When Mg3MoO6 [R3, no. 146] is calculated with BEEF-vdW, the formation enthalpy is -2.4 eV/atom. We ran r2SCAN+rVV10 on CsCl-type lanthanum antimonide and found that its formation enthalpy is -1.2 eV/atom. Measurements on LaSb (Fm-3m) find a formation enthalpy of -261.1 kJ/mol (300 K, direct-reaction isoperibol calorimetry). When Mn2TlAsSe [I4mm, no. 107] is calculated with r2SCAN+rVV10, the formation enthalpy is -0.6 eV/atom. We ran DFT-PBEsol on La3Si3F2 [Cmcm, no. 63] and found that its formation enthalpy is -1.9 eV/atom. When Au3Cd [I4/mmm] is calculated with DFT-r2SCAN, the formation enthalpy is -0.2 eV/atom. When AuSiP [P63mc] is calculated with r2SCAN+rVV10, the formation enthalpy is -0.2 eV/atom. We ran rev-vdW-DF2 on TlIClF [P21/m] and found that its formation enthalpy is -1.0 eV/atom. When CaHfMnH6 [F-43m, no. 216] is calculated with DFT-r2SCAN, the formation enthalpy is -0.4 eV/atom. We ran r2SCAN+rVV10 on Ba2La2N3Br [R-3m, no. 166] and found that its formation enthalpy is -1.5 eV/atom. We ran r2SCAN+rVV10 on RaGeO3 [C2/c, no. 15] and found that its formation enthalpy is -2.5 eV/atom. We ran DFT-r2SCAN on quartz-type BAsO4 [P3121] and found that its formation enthalpy is -1.8 eV/atom. When CaNi2P2 [I4/mmm, no. 139] is calculated with r2SCAN+rVV10, the formation enthalpy is -0.9 eV/atom.